Simulation summary

Mn3Cu [Cmcm] by DFT (r2SCAN) → bulk modulus K 92 GPa
potassium magnesium phosphide KMgP [No. 129] by DFT (r2SCAN) → ΔH_f -0.81 eV atom⁻¹
half-Heusler IrZrSb by hybrid DFT (HSE06) → calculated energy band gap 2.08 eV; vs measured: optical gap = 1.9 eV (diffuse reflectance)
lanthanum titanium oxide LaTi6O12 [No. 12], double counting: fixed, bands: pbesol, kelvin: 600 by PBEsol+DMFT at 600 K with a fixed double counting → minimum of the magnetic-ion character at the VBM and at the CBM (DMFT, 0 if gapless or if the gap is set by a wide band) 0.00 %
B2 calcia, (210) slab by DFT (r2SCAN) (remark: perhaps lowered by a distortion) → surface energy γ 0.64 J/m²; vs measured: CaO (Fm-3m): mean surface energy = 1.31 J/m² (heat of solution)
sodium yttrium palladium oxide NaYPd6O8 [No. 200] by DFT (r2SCAN) → ΔH_f -1.28 eV atom⁻¹
RbNiAs [P4/nmm] by DFT (r2SCAN) → bulk modulus K 11 GPa
samarium vanadium oxide SmVO3 [No. 62], bands: r2scan by DFT (r2SCAN) → bandwidth W of the frontier d states 1.87 eV, largest hopping integral in the frontier d bands 0.226 eV, energy spread of the frontier d-orbital levels 0.17 eV
half-Heusler PdScSb, (310) slab by DFT (r2SCAN) → surface energy γ 1.37 J/m²
strontium silver fluoride SrAg3F6 [No. 65] by DFT (r2SCAN) → density 5.18 g/cc, energy relative to competing phases 57 meV/atom, atomization energy per atom 3.65 eV atom⁻¹
LaB2C [No. 166] by DFT (r2SCAN) → atomic volume 13.0 Å3/atom
HfCoSn intermetallic [No. 189] by DFT (r2SCAN) → density 11.44 g/cc, energy relative to competing phases 13 meV/atom, atomization energy per atom 5.16 eV atom⁻¹, DOS at the Fermi level 0.21 per eV per atom
calcium chromate(VI) [No. 141] by hybrid DFT (HSE06) → calculated energy band gap 3.70 eV
NiSO4 [Cmcm], (112) surface by r2SCAN+U → IP 7.90 eV
Sr2GeS4 [No. 11] by DFT (r2SCAN) → bulk modulus K 36 GPa
cubic cesium trichlorostannate [No. 221], (210) slab by r2SCAN+rVV10 (remark: perhaps lowered by a distortion) → surface energy γ 0.17 J/m²
magnesium ruthenium oxide Mg2RuO4 [No. 91] by r2SCAN+DMFT at 600 K, paramagnetic → largest instantaneous local magnetic moment along one axis from DMFT 1.99 μ_B, maximum single-axis long-lived local moment of the paramagnetic phase from DMFT 1.52 μ_B, paramagnetic DMFT band gap 0.0 eV
samarium cobalt germanide Sm3Co2Ge3 [No. 63] by DFT (r2SCAN) (remark: 4f moments left out) → largest atomic magnetic moment 1.43 μ_B, μ_0M_s 0.00 T, spin polarization ratio at the Fermi energy (absolute value) 0.00 %, energy advantage of parallel spin alignment over the best alternative arrangement -9 meV per magnetic atom
TiSe3 [P21/m] by r2SCAN+rVV10 → magnetic moment per atom 0.00 Bohr magnetons per atom
Fe3Pd8 intermetallic [No. 12] by DFT (r2SCAN) → shear modulus 60 GPa, E-modulus 163 GPa
1T-ZrS2 [P-3m1] by DFT (r2SCAN) → bulk modulus K 27 GPa; vs measured: bulk modulus = 32.7 GPa (powder, synchrotron XRD without pressure medium)
Fe3Co intermetallic [No. 123], (110) slab by DFT (r2SCAN) → surface energy γ 2.79 J/m²
AgAsSe [Pbcn], (100) surface by DFT (r2SCAN) → IP 4.82 eV
GdNi2Ga [Pnma] by DFT (r2SCAN) → density 8.86 g/cc, energy relative to competing phases 42 meV/atom, atomization energy per atom 4.52 eV atom⁻¹, DOS at the Fermi level 0.59 per eV per atom